{"compound": "B2 ZnY", "space_group": "Pm-3m", "method": "PBE+SOC", "density of states within about 0.2 eV of the Fermi level [states/eV per atom]": 1.151, "mean Fermi velocity [10⁵ m/s]": 2.869}
{"compound": "HfC2", "space_group": "P6/mmm", "system": "keeping the HfB2 lattice", "method": "DFT-LDA", "density of states within about 0.2 eV of the Fermi level [states/eV per atom]": 0.302, "mean Fermi velocity [10⁵ m/s]": 8.069}
{"compound": "LiNi2Ge", "space_group": "Fm-3m", "system": "keeping the LiNi2Sn lattice", "method": "DFT (PBEsol)", "density of states within about 0.2 eV of the Fermi level [states/eV per atom]": 0.764, "mean Fermi velocity [10⁵ m/s]": 4.096, "shear modulus (Hill average) [GPa]": 23.46, "Young's modulus (Hill average) [GPa]": 62.56, "elastic constant C11 [GPa]": 69.60, "elastic constant C12 [GPa]": 58.99}
{"compound": "Ti2HfC2N", "space_group": "I4mm", "system": "on the lattice of Ti2VC2N", "method": "DFT-LDA", "density of states within about 0.2 eV of the Fermi level [states/eV per atom]": 0.241}
{"compound": "NbRuNiSi2", "space_group": "I-4m2", "method": "WC", "density of states within about 0.2 eV of the Fermi level [states/eV per atom]": 0.546}
{"compound": "antiperovskite MgCNi3", "system": "+2% biaxial (001) strain at constant perpendicular cell length", "method": "DFT-LDA", "density of states within about 0.2 eV of the Fermi level [states/eV per atom]": 0.884}
{"compound": "WC-type NbN", "space_group": "P-6m2", "system": "+2% biaxial strain in the (11-20) plane", "observed": "NbN (Fm-3m): plasma energy = 8.89 eV (film, Drude-Lorentz fit to a published dielectric function)", "method": "DFT (PBEsol)", "density of states within about 0.2 eV of the Fermi level [states/eV per atom]": 0.103, "Drude plasma energy (mean over directions) [eV]": 1.617, "resistivity times mean free path, ρλ (mean over directions) [10⁻¹⁶ Ω m²]": 66.42, "energy relative to the unstrained cell [meV/atom]": 19.20, "mean in-plane stress, positive in tension [GPa]": 14.13}
{"compound": "hcp hafnium metal", "space_group": "P6_3/mmc", "method": "DFT-LDA", "density of states within about 0.2 eV of the Fermi level [states/eV per atom]": 0.820, "mean Fermi velocity [10⁵ m/s]": 3.834}
{"compound": "RuMo", "space_group": "R-3m", "method": "DFT-LDA", "density of states within about 0.2 eV of the Fermi level [states/eV per atom]": 0.984, "mean Fermi velocity [10⁵ m/s]": 5.816}
{"compound": "D022 titanium trialuminide", "method": "rev-vdW-DF2", "density of states within about 0.2 eV of the Fermi level [states/eV per atom]": 0.447, "mean Fermi velocity [10⁵ m/s]": 4.523}
{"compound": "CaCu2Si2", "space_group": "I4/mmm", "method": "DFT (PBE)", "density of states within about 0.2 eV of the Fermi level [states/eV per atom]": 0.301}
{"compound": "LuAl2", "space_group": "Fd-3m", "system": "keeping the LaAl2 lattice", "method": "DFT (PBEsol)", "density of states within about 0.2 eV of the Fermi level [states/eV per atom]": 0.611, "Drude plasma energy (mean over directions) [eV]": 4.343, "resistivity times mean free path, ρλ (mean over directions) [10⁻¹⁶ Ω m²]": 13.82}
{"compound": "MgNiAs", "space_group": "F-43m", "method": "DFT-LDA", "density of states within about 0.2 eV of the Fermi level [states/eV per atom]": 0.503, "mean Fermi velocity [10⁵ m/s]": 5.998, "shear modulus (Hill average) [GPa]": 46.72, "Young's modulus (Hill average) [GPa]": 123.0, "elastic constant C11 [GPa]": 172.9, "elastic constant C12 [GPa]": 81.12}
{"compound": "A15 trivanadium silicide", "method": "MS2", "density of states within about 0.2 eV of the Fermi level [states/eV per atom]": 1.464}
{"compound": "D022-TiGa3", "space_group": "I4/mmm", "system": "+1% biaxial strain in the (001) plane", "method": "DFT (r2SCAN)", "density of states within about 0.2 eV of the Fermi level [states/eV per atom]": 0.354, "mean Fermi velocity [10⁵ m/s]": 5.711, "energy relative to the unstrained cell [meV/atom]": 2.617, "mean in-plane stress, positive in tension [GPa]": 2.616}
{"compound": "NbVN2", "space_group": "P-6m2", "method": "optB86b-vdW", "density of states within about 0.2 eV of the Fermi level [states/eV per atom]": 0.301, "mean Fermi velocity [10⁵ m/s]": 3.153}
{"compound": "Ta2CoNi", "space_group": "Pmmm", "method": "DFT (PBEsol)", "density of states within about 0.2 eV of the Fermi level [states/eV per atom]": 0.985, "mean Fermi velocity [10⁵ m/s]": 3.993, "shear modulus (Hill average) [GPa]": 58.82, "Young's modulus (Hill average) [GPa]": 162.8, "Drude plasma energy (mean over directions) [eV]": 6.171, "resistivity times mean free path, ρλ (mean over directions) [10⁻¹⁶ Ω m²]": 6.158}
{"compound": "HfWMoC2", "space_group": "R3m", "method": "r2SCAN+SOC", "density of states within about 0.2 eV of the Fermi level [states/eV per atom]": 0.633}
{"compound": "inverse perovskite Sc3InN", "method": "DFT (PBEsol)", "density of states within about 0.2 eV of the Fermi level [states/eV per atom]": 0.460, "Drude plasma energy (mean over directions) [eV]": 2.963, "resistivity times mean free path, ρλ (mean over directions) [10⁻¹⁶ Ω m²]": 19.89}
{"compound": "CsCl-type TiFe", "system": "keeping the TiRu lattice", "method": "DFT-LDA", "remark": "doubtful", "density of states within about 0.2 eV of the Fermi level [states/eV per atom]": 0.348}
{"compound": "AuCu2In", "space_group": "P-3m1", "method": "LAK", "remark": "doubtful", "density of states within about 0.2 eV of the Fermi level [states/eV per atom]": 0.355, "mean Fermi velocity [10⁵ m/s]": 7.542}
{"compound": "LiMg2P2", "space_group": "I4/mmm", "method": "rev-vdW-DF2", "density of states within about 0.2 eV of the Fermi level [states/eV per atom]": 0.403}
{"compound": "V3NbN4", "space_group": "Pm-3m", "method": "DFT (PBE)", "density of states within about 0.2 eV of the Fermi level [states/eV per atom]": 0.864}
{"compound": "LaGa2", "space_group": "P6/mmm", "method": "DFT (PBE)", "density of states within about 0.2 eV of the Fermi level [states/eV per atom]": 0.502, "mean Fermi velocity [10⁵ m/s]": 5.157}